DFT results

La2Os2Co [Cmce] by PBE => largest atomic spin magnetic moment 1.020 Bohr magnetons
InGa2Al2As5 [Cm] by PBE => electron band mass 0.04 m_0
TaSbO5 [I4mm], pressure: 2 GPa by r2SCAN (remark: doubtful) => electron band mass 1.07 m_0
AuInSe2 [P3m1] by AM05 => formation energy from the elements -0.2 eV atom⁻¹
Pb2F3Cl [R3m] by PBEsol => bulk modulus 43 GPa
K2TaNbO6 [P4mm], uniaxial ε_[100] = +1.5%, ε⊥ = 0 by optB88-vdW => hole eff. mass (directional harmonic avg.) 1.520 m_0
CuIn5S4Se4 [Cmm2], -3% axial strain in the [010] direction by r2SCAN => unit-cell edge length a 7.981 Å, unit cell dimension b 7.952 Å, lattice parameter c 11.53 Å, density ρ 4.910 g cm⁻³, avg. NN distance rNN 2.461 Å, shortest bond length from In to its first coordination sphere 2.449 Å
w-BN, +1.2% axial strain in the [1-100] direction by LDA => hole eff. mass (directional harmonic avg.) 0.695 m_0, strain energy Es 2.509 meV per atom, applied uniaxial stress (σ > 0 for tension) 11.41 GPa
Re2SSe2Te [P3m1] by LDA => N(E) within ~0.2 eV of EF 0.793 states/eV per atom
anti-CdI2-type Ti2O [P-3m1], -4.5% biaxial strain parallel to (0001), zero out-of-plane strain by GFN1-xTB (tight binding) (remark: without LO-TO splitting) => top zone-centre optical mode 376 cm⁻¹
Au4Ag [R-3m] by RPBE => N(E) within ~0.2 eV of EF 0.282 states/eV per atom
Tm4Ho8Ni5Sb [Immm] by PBE => volume per atom 24 Å3/atom
B27 TiSi, -1% axial strain in the [010] direction by PBE => N(E) within ~0.2 eV of EF 0.295 states/eV per atom
MgCuO2 [Pm] by SevenNet-0 (machine-learned potential) => formation energy from the elements -1.5 eV atom⁻¹
RuAl [P-6m2], same cell size and shape as RuIr by PBEsol (remark: doubtful) => Fermi-surface average of vF 4.972 10⁵ m/s
TaPt3S6Se2 [P2/m], +2% (100) biaxial strain by PBE+D3(BJ) (remark: doubtful: the average over energy may be far from the value at the Fermi level itself, and can even change the other way) => N(E) within ~0.4 eV of EF 0.344 states/eV per atom
Mg3ZnO4 [P4/mmm] by PBE+D4 => volume per atom 10 Å3/atom
InGa3N3Sb [Pmm2], +1.6% uniaxial strain along [100], other dimensions held by PBE+D3(BJ) => theoretical electronic band gap 0.0 eV
B2S2Te [I4_1md], uniaxial ε_[110] = -3.6%, ε⊥ = 0 by MS2 => theoretical electronic band gap 2.2 eV
AlBN2 [Cm], +1% biaxial strain in the (001) plane, other dimensions held by PW91 => strain energy Es 2.995 meV per atom, average in-plane normal stress (+ tensile, − compressive) 5.237 GPa
In5P3As2 [Cm], uniaxial ε_[001] = -1.5%, ε⊥ = 0 by r2SCAN => avg. NN distance rNN 2.559 Å, shortest bond length from As to its first coordination sphere 2.614 Å, maximum first-shell bond length around arsenic 2.623 Å
Sr2BiTaO6 [Pmm2] by PBEsol => maximum first-shell bond length around strontium 3.079 Å
ideal beta-cristobalite GeO2 [Fd-3m] by PET-MAD-S 1.6 (machine-learned potential) => volume per atom 21 Å3/atom [observed: GeO2 (P42/mnm): volume = 9.26 Å³/atom (diffraction)]
YbH2 [Pnma], +1% axial strain in the [100] direction by HSE06 (remark: 4f levels left out) => theoretical min. direct gap 5.068 eV